{"compound": "RuPtGeSi", "space_group": "P21", "system": "-1.5% biaxial strain in the (010) plane", "method": "PET-OMat-S (machine-learned potential)", "strain energy [meV per atom]": 3.888, "average in-plane stress (σxx + σyy)/2 (tensile > 0) [GPa]": -2.909}
{"compound": "ZrTe2", "space_group": "P-3m1", "method": "PBE+D3(BJ)", "average DOS within approximately ±0.2 eV of the Fermi level [states/eV per atom]": 0.336, "mean magnitude of the group velocity on the Fermi surface [10⁵ m/s]": 5.309, "polycrystalline shear modulus in the Voigt-Reuss-Hill approximation [GPa]": 25.68, "polycrystalline Young's modulus (Hill) [GPa]": 61.50, "elastic tensor component C11 [GPa]": 74.86, "elastic tensor component C12 [GPa]": 14.54}
{"compound": "Ba2ZrTiO6", "space_group": "Fm-3m", "method": "GW (G0W0@PBE)", "calculated minimum direct band gap [eV]": 3.716}
{"compound": "ZrSiO4", "space_group": "P21/c", "measured": "ZrSiO4 (phase not stated): formation enthalpy = -2033.4 kJ/mol (298 K)", "method": "LDA", "remark": "doubtful: it includes the strain energy of another functional's geometry", "ΔEf [eV per atom]": -3.35}
{"compound": "6H-zinc monoselenide", "system": "[1-100] axis strained uniaxially by +1.5%", "measured": "unstrained ZnSe (F-43m): electron mass = 0.13 m_e", "method": "RPBE", "conduction-band effective mass [m_0]": 0.11}
{"compound": "simple cubic germanium", "space_group": "Pm-3m, no. 221", "measured": "Ge (phase not stated): bulk modulus = 77 GPa (powder, from equation-of-state fit, energy-dispersive X-ray diffraction)", "method": "PBEsol", "bulk modulus K [GPa]": 80}
{"compound": "LaCuPb", "space_group": "P63/mmc", "method": "MACE-MPA-0 (machine-learned potential)", "average volume per atom [Å^3/atom]": 25.7}
{"compound": "Sn8CuAu", "space_group": "C222, no. 21", "system": "+0.5% (001) biaxial strain", "method": "PBE", "average volume per atom [Å^3/atom]": 25.5}
{"compound": "Sc2GaN3", "space_group": "I4/mmm, no. 139", "method": "PBE0", "calculated band gap Eg [eV]": 2.28}
{"compound": "h-boron nitride", "system": "+1.2% (0001) biaxial strain", "measured": "unstrained BN (P63/mmc): volume = 9.04 Å³/atom (diffraction)", "method": "vdW-DF-cx", "average volume per atom [Å^3/atom]": 8.9}
{"compound": "NiPtLaSi2", "space_group": "I4mm, no. 107", "method": "SCAN", "remark": "doubtful: it includes the strain energy of another functional's geometry", "ΔEf [eV per atom]": -0.99}
{"compound": "PdSb2 (palladium diantimonide)", "space_group": "C2/c, no. 15", "system": "-2.4% (001) biaxial strain", "method": "PBEsol", "strain energy [meV per atom]": 9.829, "average in-plane stress (σxx + σyy)/2 (tensile > 0) [GPa]": -2.682}
{"compound": "Ba2CsPI2", "space_group": "P-6m2, no. 187", "method": "PBE0", "calculated band gap Eg [eV]": 2.46}
{"compound": "La2Hg", "space_group": "P63/mmc", "method": "r2SCAN", "ΔEf [eV per atom]": -0.38}
{"compound": "NiPdSi", "space_group": "F-43m, no. 216", "method": "PBEsol", "remark": "without LO-TO splitting", "highest-frequency Γ mode without LO–TO splitting [1/cm]": 294}
{"compound": "Al2GaInSb4", "space_group": "Cm, no. 8", "method": "PBE+D3(BJ)", "remark": "doubtful: it includes the strain energy of another functional's geometry", "ΔEf [eV per atom]": -0.07}